With PET-OMAD-S (machine-learned potential), we obtain for hexagonal WC (space group P6̄m2, #187) ((0001) biaxial strain, ε = +3%) a volume of 11 Å³ per atom. When unstrained WC (P-6m2) is measured, the volume is 10.38 Å³/atom (diffraction).
Calculations on Pb₃Ge₅ (space group P3m1, #156) with PET-OMat-S (machine-learned potential) yield a volume of 31 Å³ per atom.
With DFT (LDA), we obtain for PbSi₇C₈ (space group P3m1, #156) (-0.75% axial strain in the [0001] direction) a volume of 11 Å³ per atom.
Calculations on Ni₃Au₃Mn₂ (space group P4̄m2, #115) with DFT (PBE) yield a volume of 14 Å³ per atom.
With MACE-MPA-0+D3(BJ) (machine-learned potential), we obtain for In₄YN₅ (space group Immm, #71) a volume of 13 Å³ per atom.
With MACE-MPA-0 (machine-learned potential), we obtain for TiSi3O8 (space group C2/m) a volume of 9 Å³ per atom.
With DFT (PBE), we obtain for CrWO₆ (space group Cmm2, #35) a volume of 14 Å³ per atom.
Calculations on wurtzite CdS (space group P63mc) with AM05 yield a volume of 25 Å³ per atom. Experimentally, it has a volume of 25.12 Å³/atom (diffraction).
Calculations on GaAlIn₄PAs₅ (space group Cm, #8) with DFT (PBEsol) yield a volume of 26 Å³ per atom.
Calculations on SrCaNF (space group R3m, #160) ((0001) biaxial strain, ε = +0.5%) with DFT (PBEsol) yield a volume of 17 Å³ per atom.
With PBE+U, we obtain for CrLi₂GeO₅ (space group Pmn2₁, #31) a volume of 11 Å³ per atom.
With DFT (PBEsol), we obtain for GeSi2O6 (space group C222) a volume of 15 Å³ per atom.
Calculations on Ba3SnTa2O9 (space group P-3m1) with DFT (PBEsol) yield a volume of 15 Å³ per atom.
Calculations on LiPbAlP2 (space group Pmmm) with PET-OMAD-S (machine-learned potential) (remark: doubtful: it relaxed to a cell whose proportions differ from the given one's by over 8%) yield a volume of 24 Å³ per atom.
With GFN1-xTB (tight binding), we obtain for AlGaAs₂ (space group Cm, #8) a volume of 23 Å³ per atom.
Calculations on In₈P₇As (space group Cm, #8) ((010) biaxial strain, ε = -2%) with GFN1-xTB (tight binding) yield a volume of 26 Å³ per atom.
With PET-OMat-S (machine-learned potential), we obtain for CoFeLa₂O₆ (space group C2/c, #15) a volume of 12 Å³ per atom.
With MACE-MPA-0 (machine-learned potential), we obtain for AlTi (space group P6̄m2, #187) a volume of 16 Å³ per atom.
Calculations on Al₂BaTe₄ (space group I422, #97) with SCAN yield a volume of 36 Å³ per atom. In experiments on Al2BaTe4 (P4/nbm), the volume is 34.77 Å³/atom (diffraction).
Calculations on VScSi₂S₂ (space group P4mm, #99) with SevenNet-l3i5 (machine-learned potential) yield a volume of 16 Å³ per atom.
Calculations on Mn2Fe3 (space group Fmmm) (-2.4% biaxial strain in the (001) plane) with MACE-MPA-0 (machine-learned potential) yield a volume of 11 Å³ per atom.
With DFT (PBE), we obtain for SnSiC₂ (space group P6₃mc, #186) (-0.5% axial strain in the [0001] direction) a volume of 13 Å³ per atom.
With GFN1-xTB (tight binding), we obtain for GeSi₂N₄ (space group Imma, #74) ((001) biaxial strain, ε = -0.8%) a volume of 9 Å³ per atom.
With WC, we obtain for CoFe (space group Pm-3m) a volume of 11 Å³ per atom. Experimentally, it has a volume of 11.66 Å³/atom (diffraction).